First-principles data

CuSiO3 (space group Pmma) was studied in rVV10 (remark: not the ground state), where its unit-cell edge length a equals 8.701 Å, its b lattice parameter equals 2.875 Å and its c-axis length equals 4.713 Å. Measurements on it find a = 8.774, b = 2.833, c = 4.636 Å (orthorhombic, CuGeO3 type, powder, standard setting, X-ray diffraction, on the paper's own axes).
Within HSE, a phosphorus-on-sulfur substitution (P_S) (next to 1 Cu and 3 Sc) in CuSc4YS8 (space group R3m) (1 in 16) (remark: doubtful: it includes the strain energy of another functional's geometry) is found to have a ΔE_sub of 3.2 eV.
The (10-10) surface of Y2Fe3Si (space group P63/mmc) (4.4 Å film) was studied in HSE, where its WF equals 2.7 eV.
A bismuth-on-selenium substitution (Bi_Se) (next to 3 Sn) in a sheet of Sn3TeSe8 (1 in 24) was studied in rVV10 (remark: doubtful), where its WF equals 5.8 eV.
A (110)-oriented surface of PdNbTi2 (space group P4/mmm) (9.0 Å film) was studied in GGA-PBEsol, where its N(E) within ~0.2 eV of E_F equals 1.348 states/eV per atom.
A neutral Rh-on-Fe antisite in Fe2RhPd (space group P4/mmm) (32-atom cell) was studied in GGA-PBEsol, where its N(E) within ~0.4 eV of E_F equals 0.920 states/eV per atom, its spin polarization ratio near the Fermi energy equals -0.38 %, its total magnetic moment per cell equals 2.505 Bohr magnetons and its largest single-site spin moment (m_max) equals 2.939 Bohr magnetons.
A (110) slab of Au3Hf2 (about 7 Å thick, with Cu for the outermost Au) was studied in r²SCAN, where its magnetization M equals 0.2 μ_B/atom.
Within r2SCAN+D3(BJ), an atomically thin sheet of PtTaS2Se2 (space group Cm) (3 layers) is found to have a N(E) within ~0.2 eV of E_F of 0.582 states/eV per atom.
Within TM, Re2Zr13Te12 (space group Cm) (far pair) (remark: doubtful: it includes the strain energy of another functional's geometry) is found to have a pair association energy (negative favors association) of 1.062 eV.
Within r²SCAN, a (110)-oriented surface of PdIrSi2 (space group P21/m) (8.8 Å film) is found to have a WF of 4.8 eV.
The (10-10) surface of La6ZnBi2 (space group P-62m) (22.4 Å film) was studied in PET-OMat-S (machine-learned potential), where its surface formation energy equals 0.6 J m-2.
Within HSE12s, a (11-20)-oriented surface of AuCaAs (space group P-6m2) (15.2 Å film) is found to have a N(E) within ~0.2 eV of E_F of 0.188 states/eV per atom.
A (110) slab of InPtY2 (about 10 Å thick (on the ordered crystal's own axes), with Cd for the outermost In) was studied in MVS, where its N(E) within ~0.2 eV of E_F equals 0.717 states/eV per atom.
Within r2SCAN+SOC, a neutral Pd vacancy (next to 1 Au and 11 Pd) in Pd4Au (space group Immm) (35-atom cell) is found to have a N(E) within ~0.4 eV of E_F of 1.414 states/eV per atom.
Within HSE06+D3, H2HgNBr (space group Pmma) is found to have an average volume per atom of 17 Å³/atom.
Within N12-SX, an atomically thin sheet of LaH2I (space group P-3m1) (2 layers) is found to have an E_vac − E_CBM of 3.2 eV.
Within r2SCAN+rVV10, a beryllium-on-boron substitution (Be_B) in BaB2VO6 (space group R-3) (1 in 8) is found to have a ΔE_sub of 0.8 eV.
Ru4AlGe5 (space group Amm2) was studied in GGA-PBEsol, where its average volume per atom equals 14 Å³/atom.
Within r2SCAN+D3(BJ), a gallium-on-zinc substitution (Ga_Zn) in ZnLiCl3 (space group Cmc21) (1 in 6) is found to have a unit-cell edge length a of 3.664 Å, a b lattice parameter of 19.04 Å, a c-axis length of 6.159 Å, a doped-site bond distance d_avg, averaged over the 4 nearest neighbours of 2.421 Å and a relative change in mean atomic volume of 0.638 %.
The (100) surface of LaRuPdSi2 (space group I-4m2) (8.2 Å film) was studied in MGGAC (remark: doubtful), where its N(E) within ~0.2 eV of E_F equals 0.491 states/eV per atom.
VTiZrHfTe8 (space group Cm) was studied in r2SCAN+D3(BJ), where its formation energy per atom equals -0.8 eV/atom.
A neutral Au interstitial in Au2Ag (space group I41/amd) (24-atom cell) was studied in r²SCAN, where its N(E) within ~0.4 eV of E_F equals 0.262 states/eV per atom.
BiMg4Rb4As3 (space group I4mm) was studied in r²SCAN, where its hole eff. mass (directional harmonic avg.) equals 0.588 m_e and its E_mix (ref. RbMgAs and RbMgBi, both P4/nmm) equals 16.85 meV per atom.
Within r²SCAN, a neutral missing scandium atom (V_Sc) (site 2 of 2) in Pd12Sc3Sb (space group P4/mmm) (32-atom cell) is found to have an average outward displacement of the defect's nearest neighbors of -0.048 Å and a largest displacement of a host atom of 0.285 Å.
A (010)-oriented surface of ZnCdS2 (space group Cm) (5.9 Å film) was studied in HISS, where its E_vac − E_VBM equals 6.9 eV.
A (110) slab of Zr4ScN5 (about 10 Å thick ({210} on the underlying cubic axes), with C for the outermost N) was studied in GGA-PBEsol, where its N(E) within ~0.2 eV of E_F equals 0.285 states/eV per atom.
Al4Cu2Ir (space group Cmmm) was studied in r2SCAN+SOC, where its N(E) within ~0.4 eV of E_F equals 0.210 states/eV per atom.
Sb substituting for Se (site 1 of 2) in Sn3S4Se2 (space group P3m1) (1 in 14) was studied in r2SCAN+D3(BJ), where its unit-cell edge length a equals 3.715 Å, its c-axis length equals 18.30 Å, its doped-site bond distance d_avg, averaged over the 3 nearest neighbours equals 2.888 Å and its relative change in mean atomic volume equals 0.579 %.
Within HSE06+D3(BJ), Se substituting for Br in ThBrCl (space group P21/m) (1 in 8) is found to have a N(E) within ~0.4 eV of E_F of 0.328 states/eV per atom.
A tin-on-gallium substitution (Sn_Ga) in GaCr6Ge (space group Pm-3) (1 in 4) was studied in GGA-PBEsol, where its ΔE_sub equals 1.4 eV.
The (100) surface of Cs2NbCl4I2 (space group I4/mmm) (15.4 Å film) was studied in r²SCAN, where its surface formation energy equals 0.1 J m-2.
The (010) surface of In5AsSb4 (space group Imm2) (11.4 Å film) was studied in HISS, where its E_vac − E_CBM equals 3.9 eV.